Task: estimate the DFT (PBEsol) result for the (110) surface of AgBi2F8 [C2/m] (7.0 Å film).
Answer: work function φ 6.53 eV

Q: What does SevenNet-0+D3(BJ) (machine-learned potential) give for a neutral Al monovacancy (V_Al) in SrAl₂As₂ [P6₃/mmc] (40-atom supercell, elemental reference states)?
A: The ΔE_f is 1.42 eV.

Task: estimate the HSE06 hybrid DFT result for ilmenite CdSnO₃.
Answer: calculated largest E_g near the Fermi energy 2.744 eV and calculated ε(lowest unoccupied) − ε(highest occupied) 2.744 eV
Measurements on CdSnO3 (R-3) find a band gap of 3.07 eV (ilmenite).

Task: estimate the HISS result for MgSn₅Te₆ (010) [C2/m] (slab thickness = 19.8 Å) (remark: doubtful: it includes the strain energy of another functional's geometry).
Answer: E_surf 0.29 J/m²

Task: estimate the r2SCAN meta-GGA result for the (110) surface of Au3Ag2 [P4/m] (4.5 Å film).
Answer: mean nearest-neighbour distance 2.781 Å, extent of the slab's atomic coordinates along the surface normal 3.283 Å and separation of the closest pair of atoms 2.738 Å

Q: What does r2SCAN meta-GGA give for YAl (110) [Pm-3m] (slab thickness = 12.6 Å)?
A: The E_surf is 1.17 J/m².

Task: estimate the DFT (PBEsol) result for Y substituting for Hf (site 2 of 2) in Hf2Pt3Ni3 [P63/mmc] (1 in 12).
Answer: substitutional energy 0.50 eV

Task: estimate the DFT (PBEsol) result for a (100) film of HfMo2Ga2 (about 10 Å thick (on the ordered crystal's own axes), with Al for the outermost Ga).
Answer: mean nearest-neighbour distance 2.563 Å, z_max − z_min of the atomic positions 8.983 Å and distance from a substituted site to the nearest host atom in the film 2.492 Å

Q: What does GW (G0W0 from r2SCAN) give for a 2D slab of ordered GaTe₀.₅Se₀.₅ [P6₃mc] (2-layer-thick film)?
A: The calculated minimum direct band gap is 2.224 eV.
In the lab, GaTe0.5Se0.5 (alloy, monoclinic, C2/m) shows a band gap of 1.8 eV (nanostructure, photoluminescence).

Task: estimate the HSEsol result for the (010) surface of Au4Cu5Zn [C2/m] (7.7 Å film) (remark: doubtful: it includes the strain energy of another functional's geometry).
Answer: E_surf 1.42 J/m²

Q: What does HSE06+D3(BJ) give for a Sb-on-Se substitution (Sb_Se) (site 2 of 3) in ordered HfSe₁.₅Te₀.₅ [Pm] (1/12 substitution) (remark: doubtful: it includes the strain energy of another functional's geometry)?
A: The substitutional energy is 2.81 eV.

Q: What does r2SCAN meta-GGA give for a Mg-on-Ga substitution (Mg_Ga) (next to 1 P and 3 Sb) in InGa₃P₃Sb [P3m1] (1/12 substitution) (remark: doubtful: the moment doesn't fit the electron count, so bands are partly filled on this k-mesh)?
A: The total magnetic moment per cell is 0.556 μB and the largest atomic spin magnetic moment is 0.078 μB.

Q: What does AM05 give for a Ga-on-Si substitution (Ga_Si) in orthorhombic Ba₂SiO₄ (1/4 substitution)?
A: The total magnetic moment per cell is 0.987 μB and the largest atomic spin magnetic moment is 0.291 μB.

Task: estimate the HSE06+D3 result for Al₂InGaTe₂Se₂ [Pm].
Answer: average distance between In and its 4 nearest neighbours 2.776 Å and average distance between Al and its 4 nearest neighbours 2.557 Å

Q: What does r2SCAN+SOC give for Nb₄ZnSi (101) [P4/mcc] (slab thickness = 7.8 Å)?
A: The DOS near E_F (about ±0.2 eV) is 0.811 states/eV per atom.

Task: estimate the vdW-DF-cx result for CrIrNi (010) [P2₁/m] (slab thickness = 6.2 Å).
Answer: work function φ 5.05 eV